Volume, by material and method

MnSnF6 (R-3). Calculations give 16.19 Å³/atom with HSE06, 14.46 Å³/atom with r2SCAN+U, 13.55 Å³/atom with r2SCAN+U+rVV10, 16.31 Å³/atom with PBE, 13.52 Å³/atom with r2SCAN+rVV10 and 14.44 Å³/atom with r2SCAN. Experiment gives 14.93 Å³/atom (diffraction).

MgAs4 (P41212). Calculations give 23.13 Å³/atom with r2SCAN+rVV10, 23.48 Å³/atom with r2SCAN and 22.74 Å³/atom with HSEsol. Measurements give 22.91 Å³/atom (diffraction).

Tl2MnSnTe4 (I-42m). Calculations give 33.59 Å³/atom with PBE, 33.37 Å³/atom with HSE06, 35.82 Å³/atom with CAM-B3LYP, 32.06 Å³/atom with r2SCAN+rVV10, 33.32 Å³/atom with r2SCAN, 30.35 Å³/atom with PBEsol, 38.2 Å³/atom with GAM and 34.31 Å³/atom with MACE-MPA-0 (machine-learned potential). In the lab it is 31.72 Å³/atom (175 K, diffraction).

paraelectric Sn2P2Se6 (P21/c). Calculations give 23.93 Å³/atom with HSE06+D3. Measurements give 25.25 Å³/atom (diffraction) and 25.23 Å³/atom (diffraction).

C8H11NO2S (P-1). Calculations give 9 Å³/atom with r2SCAN+rVV10. In the lab it is 9.82 Å³/atom (299 K, diffraction).

C8H6Br2HgN4 (P21/c). Calculations give 12.8 Å³/atom with r2SCAN+rVV10. In the lab it is 13.53 Å³/atom (296 K, diffraction).

Li4Nd3Ge4 (Immm). Calculations give 20.27 Å³/atom with r2SCAN. Experiment gives 19.98 Å³/atom (200 K, diffraction).

RbNaSnF6 (Pbcn). Calculations give 16.07 Å³/atom with r2SCAN and 15.58 Å³/atom with r2SCAN+rVV10. Experiment gives 16.30 Å³/atom (diffraction).

perovskite EuMnO3. Calculations give 11.24 Å³/atom with r2SCAN, 11.37 Å³/atom with PBE, 10.8 Å³/atom with PBEsol, 11.71 Å³/atom with PBE0, 11.15 Å³/atom with r2SCAN+D3, 10.33 Å³/atom with LDA, 11.15 Å³/atom with PBEsol, at 300 K with vibrations, on the crystal relaxed again in that and 11.66 Å³/atom with revPBE. Measurements give 11.67 Å³/atom (diffraction).

vacancy-ordered double perovskite Rb2TeCl6 (Fm-3m). Calculations give 26.6 Å³/atom with LDA, 29.48 Å³/atom with PBEsol, 30.2 Å³/atom with r2SCAN, 29.65 Å³/atom with SCAN, 32.36 Å³/atom with PBE, 29 Å³/atom with r2SCAN+rVV10, 29.8 Å³/atom with HSEsol and 29.99 Å³/atom with rSCAN. In the lab it is 29.77 Å³/atom (diffraction) and 29.66 Å³/atom (diffraction).

Th2Hg (I4/mcm). Calculations give 29.62 Å³/atom with r2SCAN, 29.3 Å³/atom with r2SCAN+rVV10 and 29.79 Å³/atom with PBE. In the lab it is 29.13 Å³/atom (diffraction).

C6H12Cl2MnN4O2 (P21/c). Calculations give 10.54 Å³/atom with r2SCAN+rVV10. Experiment gives 10.96 Å³/atom (100 K, diffraction).

B2 VTc. Calculations give 13.59 Å³/atom with r2SCAN+SOC, 13.81 Å³/atom with MACE-MPA-0 (machine-learned potential), 13.44 Å³/atom with revTPSS, 13.78 Å³/atom with PBE, 13.58 Å³/atom with r2SCAN and 13.34 Å³/atom with PBEsol. Measurements give 13.84 Å³/atom (diffraction).

CsSnI3 (Pnma). Calculations give 44.47 Å³/atom with a learned potential, on a structure that the potential relaxed and DFT didn't, by a learned potential, on a structure that it relaxed and DFT didn't. In the lab it is 43.59 Å³/atom (300 K, diffraction).

R-Nb2O5 (C2/m). Calculations give 14.34 Å³/atom with PBE+U, 14.49 Å³/atom with MACE-MPA-0+D3(BJ) (machine-learned potential), 13.9 Å³/atom with HSE06, 14.3 Å³/atom with PBE, 13.9 Å³/atom with PBEsol, 13.67 Å³/atom with HSE06+D3(BJ), 13.6 Å³/atom with LDA and 14.03 Å³/atom with r2SCAN. Measurements give 14.64 Å³/atom (diffraction).

As2S3 (P-1). Calculations give 21.28 Å³/atom with PET-OMAD-S+D3(BJ) (machine-learned potential), 25.72 Å³/atom with HSE06+D3, 26.63 Å³/atom with the learned potential PET-MAD, at its own relaxed structure and not DFT's, 24.08 Å³/atom with MACE-MPA-0+D3(BJ) (machine-learned potential), 23.62 Å³/atom with PBE+D3(BJ), 24.26 Å³/atom with rev-vdW-DF2, 24.61 Å³/atom with r2SCAN+D3(BJ) and 24.67 Å³/atom with PET-MAD-S 1.6+D3(BJ) (machine-learned potential). Measurements give 24.42 Å³/atom (diffraction).